Calculated properties

Crystal & Space group & Case & Theory & Calculated band gap E$_g$ [eV] & experiment \\
\hline
SrAg2GeS4 & I222 & on the lattice of BaAg2GeS4 & DFT-HSE06 & 1.57 & unstrained SrAg2GeS4 (tetragonal Ag2BaGeS4 type, I-42m): band gap = 1.73 eV (powder, diffuse reflectance) \\
Ta$_2$Pd & I4/mcm, tetragonal & on the lattice of Ta2Ni & HSE12 & 0.00 & - \\
Sc$_2$HgSe$_2$Te$_2$ & C2 & - & DFT-r2SCAN & 1.25 & - \\
PdPtNi$_2$GeSi & P4mm, tetragonal & -2.4% uniaxial strain along [110] & WC & 0.00 & - \\
TiCu2Si & P4/mmm & - & r2SCAN+rVV10 & 0.00 & - \\
AcAgOSe & P4/nmm, tetragonal & - & DFT-HSE06 & 1.94 & - \\
B8 aluminum arsenide & - & - & HISS & 0.00 & AlAs (F-43m): band gap = 2.16 eV (approximate) \\
MgSiN2 & R3m & on the lattice of MgGeN2 & DFT-r2SCAN & 1.56 & unstrained MgSiN2 (wurtzite-type superstructure, orthorhombic, Pna21): band gap = 5.6 eV (powder, X-ray absorption and emission spectroscopy) \\
Lu2Ge2O7 & C2/m & - & DFT-HSE06 & 5.74 & - \\
AgTlTe$_2$ & C2/m, monoclinic & - & GAM & 0.00 & AgTlTe2 (phase not stated): band gap = 0.6 eV \\
Na$_3$LuBr$_6$ & R3, rhombohedral & - & DFT-HSE06 & 5.64 & - \\
post-aragonite SrCO3 & Pmmn & - & DD-r2SCANH & 8.50 & - \\
SrPbCu$_2$O$_2$S$_2$ & P3m1, trigonal & - & HSE03 & 0.00 & - \\
LaNi$_2$ & Fd-3m, cubic & on the lattice of LaRh2 & DFT-HSE06 & 0.00 & unstrained LaNi2 (phase not stated): band gap = 0 eV (a metal, no gap) \\
Cd$_2$HgSe$_3$ & Imm2, orthorhombic & - & DFT-r2SCAN & 0.44 & - \\
wakefieldite (yttrium orthovanadate) & - & - & HSEsol & 4.38 & band gap = 3.5 eV \\
3R-NbS2 & R3m & +1% biaxial strain in the (0001) plane, other dimensions held & HSEsol & 0.00 & unstrained NbS2 (phase not stated): band gap = 0 eV (a metal, no gap) \\
Y$_2$LuAlO$_6$ & R-3, rhombohedral & - & r2SCAN0+SOC & 6.99 & - \\
Ag2ZnSiS3Se & Cm & - & PBEsol+SOC & 0.79 & - \\
LiVTe$_2$ & P6$_3$/mmc, hexagonal & +2% biaxial strain in the (0001) plane, other dimensions held & B1WC & 0.83 & - \\
HfZrSnS$_6$ & P312, trigonal & on the lattice of HfZrSnSe6 & DFT-r2SCAN & 0.75 & - \\
ordered AlP$_{0.4}$As$_{0.4}$Sb$_{0.2}$ & R3m, rhombohedral & at 1.5 GPa & r2SCAN+SOC & 0.35 & - \\
zinc blende magnesium selenide & F-43m, cubic & - & RS-DDH & 4.06 & band gap = 4.0 eV (zincblende) \\
TaNi$_5$ & F-43m, cubic & - & MVS & 0.00 & - \\